Calculated properties

EuGe2-type CaSi$_{2}$, (11-20) surface, film 3.9 angstroms in thickness / DFT-PBE / surface energy 0.83 J/m2
CuNiCo (P3m1) / MACE-MPA-0 (machine-learned potential) / shear modulus (Hill average) 80.06 GPa / Young's modulus (Hill average) 207.9 GPa / elastic constant C11 303.8 GPa / elastic constant C12 122.8 GPa / elastic constant C13 90.79 GPa / elastic constant C33 333.2 GPa
BaSrZnWO6 (F-43m) / DFT-HSE06 / calculated band gap 3.97 eV [measured: BaSrZnWO6 (Fm-3m): band gap = 3.5 eV (powder, 295 K, diffuse reflectance)]
Nb2WCN2 (Amm2), Bi substituting for Nb (next to 2 C and 4 N), 1 in 10 / SevenNet-l3i5 (machine-learned potential) / substitution energy 5.66 eV
SnMg$_{3}$, (0001) surface slab, ≈13 Å thick, Mg → Zn substitution at the outermost Mg sites / PW91 / work function 4.23 eV
HfSSe (P3m1), freestanding sheet, 3 layers thick / DFT-r2SCAN (remark: doubtful) / electron affinity 5.02 eV
AlNbTiC (P-3m1) / PET-MAD-S 1.6 (machine-learned potential) / volume 14.2 Å³/atom
Zn$_{2}$CdMgS$_{4}$ (R3m), (11-20) surface, film 3.9 angstroms in thickness / PET-OMAD-S (machine-learned potential) / surface energy 0.39 J/m2
SiO2 (P1), Ag substituting for Si (site 2 of 4), 1 in 8 / DFT-PBEsol / net spin moment of the cell 1 μB / largest spin moment on one atom 0.157 μB
Al$_{2}$NiCo (P4/mmm) / vdW-DF-C09 / density of states within about 0.4 eV of the Fermi level 0.525 states/eV per atom / spin polarisation near the Fermi level 8.17 % / largest spin moment on one atom 0.440 μB
omega-phase Hf / DFT-r2SCAN / density of states within about 0.4 eV of the Fermi level 0.770 states/eV per atom
face-centered tetragonal In, (0 0 1) surface, film 14.0 angstroms in thickness / PBEsol+D3(BJ)+SOC / work function 4.05 eV [measured: In (tetragonal, I4/mmm): work function = 4.12 eV]
Ag5CuSn2 (Pm), Pb substituting for Sn (site 1 of 2), 12.5% Pb / DFT-PBEsol / density of states within about 0.4 eV of the Fermi level 0.259 states/eV per atom
AlSc$_{2}$N$_{3}$ (Immm), neutral antisite aluminum on the scandium sublattice, 30-atom supercell, referenced to the pure elements / PET-OMat-S (machine-learned potential) / formation energy 1.66 eV
MoB$_{2}$ (P6$_{3}$/mmc) / DFT (LDA) / density of states within about 0.2 eV of the Fermi level 0.200 states/eV per atom
C14 Ru$_{2}$Sc, hafnium substitutional on scandium, 25% Hf doping / DFT-PBE / density of states within about 0.4 eV of the Fermi level 1.060 states/eV per atom